Calculated properties

- SnSeS₄ (P2/m, monoclinic), pressurized to 8 GPa: r2SCAN+rVV10 mean atomic volume 19.1 A^3/atom
- ordered Sc₀.₅Al₀.₅N (R3̄m, rhombohedral), pressurized to 2.5 GPa: PBE0 mean atomic volume 9.7 A^3/atom
- ordered Sn₀.₂₅Ge₀.₇₅S₀.₅Se₀.₅ (R3m, rhombohedral): HSE12s (remark: doubtful: it relaxed to a cell whose proportions differ from the given one's by over 8%) mean atomic volume 23.4 A^3/atom
- ordered In₀.₅Ga₀.₅Sb (P4̄m2, tetragonal): r2SCAN mean atomic volume 31.9 A^3/atom
- AgCuZnPbTe₄ (I4̄, tetragonal): r2SCAN mean atomic volume 31.2 A^3/atom
- Cd₂HgSeTe₂ (P3m1, trigonal): revTPSS mean atomic volume 33.3 A^3/atom
- Rh₂ZnAl (Fm3̄m, cubic): vdW-DF-cx mean atomic volume 13.3 A^3/atom
- SrCu2SiAs (I4mm): PET-OMAD-S (machine-learned potential) mean atomic volume 17.4 A^3/atom
- GeF₄ (I4̄3m, cubic), pressurized to 3 GPa: rVV10 mean atomic volume 13.4 A^3/atom; vs experimental value: GeF4 (I-43m) at ambient pressure: volume 16.50 Å³/atom (diffraction)
- AlBiO4 (P3121): LDA mean atomic volume 14.2 A^3/atom
- CrN (P6̄m2, hexagonal): r2SCAN mean atomic volume 8.0 A^3/atom; vs experimental value: CrN (Fm-3m): volume 8.92 Å³/atom (diffraction)
- LaAgZnGa₂ (F222, orthorhombic): r2SCAN mean atomic volume 20.3 A^3/atom
- KTaO₃ (Cmmm, orthorhombic): PBEsol mean atomic volume 13.3 A^3/atom; vs experimental value: KTaO3 (Pm-3m): volume 12.69 Å³/atom (298 K, diffraction)
- Cu2GeS2Se (Imm2), +1% biaxial strain in the (001) plane: HISS mean atomic volume 19.6 A^3/atom
- HfRu₂P₂ (I4/mmm, tetragonal): r2SCAN mean atomic volume 14.5 A^3/atom
- Ni₂AgZn (P4/mmm, tetragonal): HSE06 mean atomic volume 12.9 A^3/atom
- ordered Mo₀.₇₅W₀.₂₅O₃ (Cm, monoclinic), pressurized to 6 GPa: PET-MAD-S 1.6 (machine-learned potential) mean atomic volume 13.5 A^3/atom
- MoCuAl2 (P4/mmm): TM mean atomic volume 13.8 A^3/atom
- gamma TiAl, uniaxial strain ∥ [001]: -3%: r2SCAN mean atomic volume 15.9 A^3/atom
- Ba2PbSrO4 (P4/mmm): HSE06 mean atomic volume 19.3 A^3/atom
- SrSn₅ (P6/mmm, hexagonal): mBEEF mean atomic volume 28.1 A^3/atom
- face-centered cubic Pt: optB88-vdW mean atomic volume 15.8 A^3/atom; vs experimental value: volume 15.09 Å³/atom (diffraction)
- Ca₂Rh₆GaSnGe₂ (P6̄m2, hexagonal): rev-vdW-DF2 mean atomic volume 17.9 A^3/atom
- SeICl (P1, triclinic): rVV10 mean atomic volume 35.5 A^3/atom